Task: estimate the RPBE result for Mg3Sb2 (space group P-3m1).
Answer: unit cell dimension a 4.642 Å and lattice parameter c 7.336 Å
Experimentally, Mg3Sb2 (P-3m1) has a = 4.54, c = 7.23 Å (trigonal).

Q: What does HSE06+D3 give for eitelite Na2Mg(CO3)2?
A: The polycrystalline shear modulus G is 42.9 GPa, the isotropic Young's modulus is 109 GPa, the Poisson coefficient ν in the isotropic approximation is 0.271, the C11 is 194 GPa, the C12 is 51.3 GPa and the C13 is 35.5 GPa.

Q: What does HSE give for Ni2SiO4 (nickel orthosilicate) (space group #227)?
A: The site-resolved spin magnetic moment of Ni is 1.72 μ_B.
As measured, Ni2SiO4 (Pnma) has an ordered moment of 2.08 μB (for Ni, the larger of two sites' moments, at 2 K, by neutron diffraction, on a powder).

Q: What does r2SCAN-L give for NaGe3P3 (space group #26)?
A: The unit cell dimension a is 3.630 Å, the length of lattice vector b is 8.381 Å and the lattice parameter c is 10.428 Å.
Experimentally, NaGe3P3 (Pmc21) has a = 3.628, b = 8.407, c = 10.332 Å (93 K, diffraction, on the paper's own axes).

Q: What does RPBE give for wurtzite CdSe (space group P63mc)?
A: The bulk elastic modulus is 39 GPa.
In experiments on it, the bulk modulus is 53 GPa (wurtzite).

Task: estimate the r²SCAN result for FeSb2O4 (space group #135) (remark: in its own antiferromagnetic order).
Answer: magnetic moment 0.00 μB/atom

Task: estimate the PBE+D3 result for γ-copper(I) bromide (space group #216).
Answer: polycrystalline shear modulus G 10.7 GPa, isotropic Young's modulus 29.9 GPa, Poisson coefficient ν in the isotropic approximation 0.402, C11 58.4 GPa, C12 47.1 GPa and C13 47.1 GPa
When CuBr (F-43m) is measured, the C11 is 43.5 GPa and the C12 is 34.9 GPa.

Task: estimate the evGW0 result for CsTa3O6(SeO3)2 (space group #164) (structure relaxed at the r²SCAN level).
Answer: calculated bandgap energy 5.01 eV

Task: estimate the revPBE+D3 result for wurtzite ZnO (space group P63mc).
Answer: E_f -1.33 eV/atom
In experiments on ZnO (P63mc), the formation enthalpy is -348.28 kJ/mol (298.15 K).

Task: estimate the PBE0 result for Ba6Al4(B6O13)(B6O14)(BO3)2 (space group P-1).
Answer: calculated direct band gap 7.01 eV

Task: estimate the vdW-DF3-opt2 result for Cs2CdGe3Se8 (space group P212121).
Answer: E_f -0.62 eV/atom

Q: What does r²SCAN give for monoclinic neodymium phosphate?
A: The E_f is -3.27 eV/atom.
In experiments on NdPO4 (P21/c), the formation enthalpy is -1965 kJ/mol (monazite, powder, 298.15 K, high temperature drop solution calorimetry).

Task: estimate the RPBE result for Y2Fe14B (space group #136).
Answer: unit cell dimension a 8.813 Å and lattice parameter c 12.045 Å
When it is measured, a = 8.758, c = 12.005 Å (diffraction).

Task: estimate the r2SCAN+rVV10 result for Ba4Ru3O10 (space group #64).
Answer: C33 173 GPa, C44 52.8 GPa and C66 46.7 GPa

Task: estimate the PBE+D3 result for B2 RhGa (space group Pm-3m).
Answer: V/N 13.5 Å³/atom
Experiment gives it a volume of 13.55 Å³/atom (diffraction).

Task: estimate the LAK result for zinc-blende ZnSe (space group F-43m) (remark: without LO-TO splitting).
Answer: ω_max(Γ) 199 cm⁻¹
Measurements on ZnSe (F-43m) find a highest zone-centre phonon of 205 cm⁻¹ (zinc blende, powder, 300 K, Raman scattering).

Q: What does B3LYP give for RbPSe6 (space group #29) (remark: it relaxed far from the starting structure)?
A: The V/N is 37.3 Å³/atom.
Experiment gives RbPSe6 (Pca21) a volume of 28.92 Å³/atom (293 K, diffraction).

Task: estimate the PBE0 result for gamma-silver iodide.
Answer: calculated direct band gap 3.17 eV
In experiments on it, the band gap is 2.8 eV (zincblende).

Task: estimate the AM05 result for LuN (lutetium nitride) (space group #225).
Answer: V/N 13.1 Å³/atom
Measurements on it find a volume of 13.53 Å³/atom (diffraction).

Q: What does PBE0 give for triclinic silver dimolybdate (remark: it relaxed far from the starting structure)?
A: The calculated direct band gap is 4.21 eV.
Measurements on it find a smallest direct gap of 2.71 eV (diffuse reflectance).

Q: What does vdW-DF-cx give for rock-salt lead selenide (space group #225)?
A: The C33 is 142 GPa, the C44 is 16.4 GPa and the C66 is 16.4 GPa.
Experimentally, it has a C44 of 15.9 GPa (rock salt, 298 K).

Task: estimate the BLYP result for Th3P4-type La3Te4.
Answer: V/N 35.1 Å³/atom
Measurements on it find a volume of 31.88 Å³/atom (diffraction).

Task: estimate the PBE0 result for K3Cu3Th2S7 (space group #63).
Answer: calculated direct band gap 3.14 eV
Measurements on it find an optical gap of 2.49 eV (at an unstated temperature, by optical spectroscopy).

Q: What does vdW-DF3-opt2 give for C15 CaAl2?
A: The C33 is 117 GPa, the C44 is 41.7 GPa and the C66 is 41.7 GPa.